formula  symmetry  case  theory  remark  result  measured
TiF4 (111)  I41/a  -  r2SCAN+U+rVV10  -  surface formation energy 0.3 J/m2  -
GdAg14Cd6InSn6Te14Se14  P1  -  HSE06  -  calculated Eg 0.6 eV  -
Ba4Sr4Y4Al3SiO17N2F  Cm  -  HSE06  -  calculated minimum direct band gap 3.77 eV; calculated Eg (with SOC) 3.75 eV  -
BeRb2O2  P21/c  -  r2SCAN  -  magnetization M 0.0 μB/atom  -
hexagonal GaPtMn (10-12)  P63/mmc  -  r2SCAN  -  work function Φ 4.5 eV  -
Bi5Er8Pb3Te24  Cm  -  r2SCAN+rVV10  -  theoretical density 7.36 g/cm3; formation energy with respect to competing phases 54 meV/atom; DOS at the Fermi level 0.32 per eV per atom  -
Ta2TiON4  Cmcm  -  HSE06  -  calculated Eg 2.6 eV  -
SnGa8Mg7Se12S8  Pc  -  HSE06+D3  -  calculated Eg (with SOC) 0.73 eV; theoretical density 4.38 g/cm3; formation energy with respect to competing phases 34 meV/atom  -
Sn29Ni16La12Sr4Sb3 (001)  Cmm2  -  RPBE  on the SnSb side of (001), next to Sb, Sn and Sr  activation barrier Ea for dissociating gaseous H2 on the surface, calculated with the RPBE functional 0.33 eV; ETS for H2 dissociation in RPBE 0.33 eV; E_ads(dissociated H2, adjacent fragments, RPBE) 0.22 eV  -
orthorhombic USrO4  -  -  HSE06  -  calculated Eg 4.0 eV  -
Pb2GeO6  Pbcn  -  HSE06  -  calculated minimum direct band gap 0.99 eV  -
CuRuTi2 (100)  P4/mmm  sites: 2  RPA, on RPBE's structures  -  ΔE_ads of CO at the RPA level -1.90 eV  -
MgCoSi  P4/nmm  -  r2SCAN  -  incompressibility 112 GPa  -
Cd7Mg8AgTe16  P-4  -  r2SCAN  -  magnetization M 0.0 μB/atom  -
LuCaSi2  Pmmn  -  r2SCAN  -  theoretical density 5.22 g/cm3; formation energy with respect to competing phases 23 meV/atom; cohesive energy 4.64 eV/atom; DOS at the Fermi level 0.36 per eV per atom  -
rock-salt LaP  Fm-3m  -  the study of doping limits (r2SCAN, against HSE06's band edges)  -  p-type doping limit above the VBM -0.43 eV; n-type Fermi-level pinning position below the conduction band edge -2.60 eV  -
YLaS3 (011)  Ibca  -  r2SCAN  -  surface formation energy 0.7 J/m2  -
Sr7Ge2S6 (331)  Fmm2  -  r2SCAN  -  surface formation energy 0.5 J/m2  -
Mg25Cs2H52  P1  -  r2SCAN+rVV10  -  theoretical density 1.72 g/cm3; formation energy with respect to competing phases 17 meV/atom; cohesive energy 2.40 eV/atom  -
Li4RhH5  I4/m  -  r2SCAN+rVV10  -  average volume per atom 8 Å³ per atom  Li4RhH5 (Cmcm): volume 7.78 Å³/atom (diffraction)
AlBa3O3NH2  Pnma  -  r2SCAN+rVV10  -  formation energy -2.1 eV/atom  -
Ga2NH2F5  C2  -  r2SCAN  -  average volume per atom 10 Å³ per atom  -
TlScAl4CSe6  F-43m  -  r2SCAN+rVV10  -  theoretical density 4.74 g/cm3; cohesive energy 4.50 eV/atom  -
LiSc8(NH)(NH2)3F20  P1  -  HSE06  -  calculated Eg 5.0 eV  -